Calculated properties

| Compound | Symmetry | Method | Remark | Result | expt. |
|---|---|---|---|---|---|
| Fe5RuPd4 | Cmmm, #65 | MACE-MPA-0 (machine-learned potential) | - | shear modulus (Hill average) 73.50 GPa; Young's modulus (Hill average) 191.9 GPa; Poisson's ratio (Hill average) 0.306; longitudinal speed of sound in a polycrystal 5.209 km/s; transverse speed of sound in a polycrystal 2.755 km/s; elastic Debye temperature 382.1 K | - |
| In5SbAs4 | I4/mmm | PET-OMat-S (machine-learned potential) | without LO-TO splitting | highest zone-center phonon 153 cm-1 | - |
| CoPt2Cu | P4/mmm, #123 | r2SCAN+SOC | - | magnetic moment 0.65 μB/atom | - |
| barium metatitanate (BaTiO3) | I4/m, #87 | MS0 | doubtful: it includes the strain energy of another functional's geometry | formation energy -3.21 eV/atom | BaTiO3 (P4mm): formation enthalpy = -1659.8 kJ/mol (298 K) |
| elemental selenium (Se) | C2221, #20 | evGW0@r2SCAN | - | theoretical smallest direct gap 2.216 eV | Se (P3221): smallest direct gap = 1.95 eV (at an unstated temperature) |
| AlBiO3 | C2/m, #12 | WC | - | volume 12.2 Å³/atom | - |
| La2Au3Al4Ge | P-4m2, #115 | DFT-PBEsol | - | formation energy -0.75 eV/atom | - |
| ordered Cd0.75Hg0.25Te | Pm-3m, #221 | rMS-RPBEl | - | density of states within about 0.2 eV of the Fermi level 0.436 states/eV per atom | - |
| Cu2NiAl3 | P4/mmm, #123 | SCAN | - | reflectance at 589 nm 66.32 %; refractive index at 589 nm 2.817; extinction coefficient at 589 nm 4.347; refractive index at 193 nm 1.237; extinction coefficient at 193 nm 2.182 | - |
| WMo4Ni | P3m1, #156 | EAM (force field) | - | lowest optical phonon at the zone centre (negative if imaginary) 44.09 cm⁻¹ | - |
| CoPd3Ni4 | I4/mmm | DFT-HSE06 | - | density of states within about 0.2 eV of the Fermi level 0.421 states/eV per atom; spin polarisation near the Fermi level -49.18 %; largest spin moment on one atom 2.098 μB | - |
| Mg5Be2Se3Te4 | R3m, #160 | DFT-PBEsol | - | formation energy -0.81 eV/atom | - |